Simulation summary

Calculations on rock salt lanthanum monoantimonide in #225 (-1% (001) biaxial strain) with DFT (r2SCAN) yield a V/N of 35 Å^3/atom. When unstrained LaSb (Fm-3m) is measured, the volume is 34.35 Å³/atom (diffraction).

With DFT-LDA, we obtain for calcium magnesium nitride in #164 (-0.8% (0001) biaxial strain) an energy relative to the unstrained structure of 1.479 meV/atom and a mean in-plane normal stress in the tension-positive convention of -2.270 GPa.

Calculations on TiNbCo$_6$ in #187 with DFT (PBEsol) yield an elastic tensor component C$_{33}$ of 480.4 GPa, an elastic tensor component C$_{44}$ of 113.3 GPa, an isotropic Poisson ratio (VRH) of 0.289, a longitudinal wave velocity of the polycrystalline aggregate of 6.754 km s⁻¹, a v$_t$ (polycrystal) of 3.682 km s⁻¹ and a θ$_D$^el of 544.9 K.

Calculations on MoZr$_3$N$_4$ in #187 with DFT-LDA yield a V/N of 11 Å^3/atom.

With DFT (r2SCAN), we obtain for W3Mo2 in I4/mmm a density of states N(E) averaged over approximately E$_F$ ± 0.2 eV of 0.454 states/eV per atom, a direction-averaged Drude plasma frequency of 7.614 eV, an ω$_p$ (basal plane) of 7.680 eV, a ħω_p,c of 7.480 eV, a ρ × λ (directional average) of 7.928 10⁻¹⁶ Ω m² and an in-plane ρλ product of 7.846 10⁻¹⁶ Ω m².

With PET-OMat-S (machine-learned potential), we obtain for face-centered cubic palladium a V/N of 15 Å^3/atom. When it is measured, the volume is 14.71 Å³/atom (diffraction).

With DFT (r2SCAN), we obtain for yttrium thiophosphate in #82 a computed direct gap E$_g$,dir of 2.509 eV.

Calculations on alpha-Sn in Fd-3m (-1.6% uniaxial strain along [110]) with GFN1-xTB (tight binding) yield an energy relative to the unstrained structure of 1.652 meV/atom and a stress along the uniaxial loading direction (positive for tension) of -0.933 GPa.